CaCu (Cmcm, No. 63) by SevenNet-0 (machine-learned potential) -> wavenumber of the lowest-lying optical phonon at the Brillouin zone centre (negative if imaginary) 102.3 cm^-1
CsO₃Cl (R3m, No. 160) by DFT-LDA -> average volume per atom 16.5 Å3/atom; vs experiment: volume 19.67 Å³/atom (298 K, diffraction)
CaCuP (P6₃/mmc, No. 194) by DFT-LDA -> average volume per atom 17.2 Å3/atom
GaNbO₄ (F4̄3m, No. 216), uniaxial strain ∥ [110]: +1.5%, transverse dimensions constant by r²SCANh -> calculated lowest direct bandgap 6.388 eV